DFT results

HfFeCoB2 (I-4m2)
functional: r²SCAN
theoretical band gap with spin-orbit coupling: 0.00 eV

Ca1 Pt4 Zn4 (P4_2/nmc, No. 137)
functional: r²SCAN
resistivity times mean free path along worst axis: 23.7 ×10⁻¹⁶ Ω m²

Br2 Ge2 O1 (C2/m, No. 12)
functional: r2SCAN+rVV10 shifted to the HSE06 gap
refractive index at long wavelengths: 2.15
electronic permittivity: 4.64
refractive index at 589 nm: 2.28
birefringence at long wavelengths: 0.494
birefringence at 589 nm: 0.632
Abbe number: 12

Cs1 Eu1 H6 N3 (C2/c, No. 15)
functional: r²SCAN
magnetisation: 0.53 T
spin polarisation at Fermi level: 82 %

Al2 Ce1 Pt3 (P6/mmm, No. 191)
functional: r²SCAN
density: 12 g/cm³

Cs1 Li1 S3 Zr1 (Cmcm, No. 63)
functional: r2SCAN shifted to the HSE06 gap
refractive index at 589 nm (along a): 2.81
refractive index at 589 nm (along b): 2.37
refractive index at 589 nm (along c): 2.72

Cs2Gd2Se3S (P3m1)
functional: HSE
theoretical band gap: 2.63 eV

La3Al2VO9 (C2/m)
functional: r2SCAN+U
elastic constant (C46): 8.9 GPa

C14H14O6 (P-1, No. 2)
functional: r2SCAN + SOC
valence spin splitting: 0.00 meV
valence spin splitting coefficient α: 0.00 eV Å
conduction spin splitting: 0.00 meV
conduction spin splitting coefficient α: 0.00 eV Å

Cl5 Ga1 U1 (C2/c, No. 15)
functional: r2SCAN+U
nearest neighbours (U–Cl): 2.57 Å
nearest neighbours (Ga–Cl): 2.80 Å

Au1 Pd1 Pt1 Zn3 Zr3 (P-6, No. 174)
functional: r²SCAN
states at Fermi level with spin-orbit coupling: 0.62 per eV per atom

InTi2(PO4)3 (R-3c)
functional: r2SCAN+U
field gradient Vzz (In): -5.39 ×10²¹ V/m²
field gradient's asymmetry (In): 0.00
quadrupole coupling size (In): 101 MHz
highest NQR line (In): 16.8 MHz
field gradient Vzz (Ti): -1.01 ×10²¹ V/m²
field gradient's asymmetry (Ti): 0.00

Au1 I2 Rb3 (Immm, No. 71)
functional: r2SCAN+rVV10
hole mass (along b): 2.7 m_e
hole mass (along a): 3.4 m_e

Co1 Hf1 Pt1 Rh1 (Pmmm, No. 47)
functional: r²SCAN
reflectance (450 nm): 57 %
reflectance (550 nm): 53 %
reflectance (633 nm): 52 %
reflectance (650 nm): 52 %

Co1 Ni2 P1 (Pnma, No. 62)
functional: r²SCAN
magnetisation: 0.46 T
spin polarisation at Fermi level: 1 %

Ba2 K3 O6 W1 (P-1, No. 2)
functional: r2SCAN+U
formation energy: -2.27 eV per atom

Co2RhIr9 (P4/mmm), 193Ir Mössbauer spectrum
functional: r²SCAN
mean isomer shift against Ir metal: 0.35 mm/s

Nb1 Rh2 Sn2 Ta1 (Pm, No. 6)
functional: r²SCAN
elastic constant (C44): 77.5 GPa
elastic constant (C55): 77.4 GPa
elastic constant (C66): 67.7 GPa
elastic constant (C15): 0.0 GPa
elastic constant (C25): 0.0 GPa
elastic constant (C35): 0.0 GPa

La3Ni4Zn2 (C2/m)
functional: r²SCAN
plasma frequency: 2.71 eV
rms Fermi velocity: 3.01 ×10⁵ m/s
resistivity times mean free path: 21.8 ×10⁻¹⁶ Ω m²
lowest plasma frequency: 2.30 eV
highest plasma frequency: 3.18 eV
resistivity times mean free path along best axis: 16.9 ×10⁻¹⁶ Ω m²

La1 Ru1 Zn2 (P2_1/m, No. 11)
functional: r²SCAN
reflectance (450 nm): 50 %
reflectance (550 nm): 53 %
reflectance (633 nm): 55 %
reflectance (650 nm): 55 %

GaGeTe3 (Cmc21)
functional: HSE
theoretical band gap with spin-orbit coupling: 0.00 eV

Ag4 Ca1 Sr2 Zn3 (P-4m2, No. 115)
functional: r²SCAN
formation energy: -0.21 eV per atom

YSc3(BO3)4 (P-1)
functional: r²SCAN
energy above hull: 14 meV/atom
cohesive energy: 7.04 eV/atom
density: 3.64 g/cm³

MnInPaO6 (P312)
functional: r2SCAN+U
distance to the next valence band of its spin: 0.12 eV

Pt2 Ti5 V1 (P-4m2, No. 115)
functional: r²SCAN
magnetic moment: 0.00 μB per atom

La2 O7 Sc1 Ta1 (Imma, No. 74)
functional: r²SCAN
hole mass (along a): 0.86 m_e
hole mass (along b): 3.4 m_e
hole mass (along c): 4.0 m_e

post-perovskite CaIrO3
functional: r²SCAN
interband ε2 (0.5 eV): 12
interband ε2 (0.75 eV): 13
interband ε2 (1 eV): 4.1
interband ε2 (1.25 eV): 1.4
interband ε2 (1.5 eV): 1.0
interband ε2 (2 eV): 0.45

Fe6GeB2 (Immm)
functional: r²SCAN
plasma frequency: 3.65 eV
rms Fermi velocity: 3.04 ×10⁵ m/s
resistivity times mean free path: 14.5 ×10⁻¹⁶ Ω m²
lowest plasma frequency: 3.35 eV
highest plasma frequency: 4.01 eV
resistivity times mean free path along best axis: 12.7 ×10⁻¹⁶ Ω m²

KBaTiF6 (C2/c)
functional: r2SCAN+U
distance to the next valence band of its spin: 0.00 eV

Al1 Ir1 Ti6 (Amm2, No. 38)
functional: r²SCAN
field gradient Vzz (Al): -0.83 ×10²¹ V/m²
field gradient's asymmetry (Al): 0.63
quadrupole coupling size (Al): 2.93 MHz
highest NQR line (Al): 0.825 MHz

Cu1 Ga1 Si2 Sr1 (I-4m2, No. 119)
functional: r²SCAN
states at the Fermi level per eV per atom of its element (Sr 4d): 0.11
states at the Fermi level per eV per atom of its element (Cu 3d): 0.060
states at the Fermi level per eV per atom of its element (Ga 4s): 0.077
states at the Fermi level per eV per atom of its element (Ga 4p): 0.076
states at the Fermi level per eV per atom of its element (Si 3p): 0.16

tetragonal SrTiO3 (I4/mcm, No. 140)
functional: r²SCAN
electron mass (in the ab plane): 0.75 m_e
electron mass (along c): 0.63 m_e
experiment: electron mass = 1.5 m_e (single crystal, quantum oscillations)